DFT results

## ε-Fe, +2.25% shear, axes [1-100] and [11-20]
RPBE results
DOS near EF (about ±0.2 eV): 1.325 states/eV per atom
mean Fermi speed: 3.440 10⁵ m/s
elastic strain energy: 2.856 meV per atom
shear stress τ: 3.840 GPa

## Ba2PbTiO6 in Fm-3m, cubic
PBE0 results
calculated direct band gap: 3.720 eV

## MgZnSiO4 in I2_12_12_1, orthorhombic, +1% uniaxial deformation along [010]
DFT-PBEsol results
unit-cell edge length a: 6.500 Å
b: 6.899 Å
c lattice constant: 7.100 Å
density ρ: 3.792 g/cm³
average distance from each atom to its closest neighbor: 1.739 Å
distance from silicon to the closest atom in its first coordination shell: 1.645 Å

## BeZnS2 in R3m, rhombohedral, (0001)-plane biaxial strain: +3%
DFT-r2SCAN results
volume: 17.8 Å3/atom

## CdZn2In2O6 in R3m, rhombohedral, (11-20)-plane biaxial strain: -0.8%
DFT-PBE results
mh* (harmonic average over directions): 1.087 m_e

## Ru2CoNiSi8 in R3m, rhombohedral, external pressure of 4 GPa
DFT-PBE results
volumetric strain: -2.311 %

## AlInGa2P3As in Ima2, orthorhombic
DFT-PBEsol results
volume: 22.0 Å3/atom

## V2WMoS8 in Pmm2, orthorhombic, (010)-plane biaxial strain: +1.5%
PBE+D3(BJ) results
remark: doubtful
DOS near EF (about ±0.4 eV): 0.455 states/eV per atom

## TiSiC2 in R3m, on the lattice of HfSiC2
DFT-PBE results
average distance from each atom to its closest neighbor: 2.016 Å
⟨d⟩ from the Ti site to its 4 NNs: 2.101 Å

## La3Pb7 in Cmmm
PET-MAD-S 1.6 (machine-learned potential) results
softest optical mode frequency at q = 0 (negative if unstable): 25.51 cm⁻¹

## KNaSi7 in P3m1, trigonal
PET-OMat-S (machine-learned potential) results
bulk modulus K: 34 GPa

## K in Im-3m, cubic
DFT-PBEsol results
remark: doubtful
volume: 70.6 Å3/atom
measured: volume = 75.62 Å³/atom (diffraction)

## WSe3 in Pm-3m, cubic
DFT-PBEsol results
elastic stiffness constant C44: 15.30 GPa
Poisson's ratio (Hill): 0.333
polycrystalline longitudinal sound velocity: 4.591 km s⁻¹
polycrystalline transverse sound velocity: 2.299 km s⁻¹
ΘD (elastic): 249.2 K

## Ga3AlP3As in Cm, monoclinic, (001)-plane biaxial strain: +2%
GFN1-xTB (tight binding) results
elastic strain energy: 6.306 meV per atom
average in-plane normal stress (+ tensile, − compressive): 2.216 GPa

## Mn3Pt12Al in P-6m2
DFT-PBE results
net magnetization: 0.73 μB per atom

## Ru2ClBr5 in Amm2
DFT-r2SCAN results
calculated energy band gap: 0.00 eV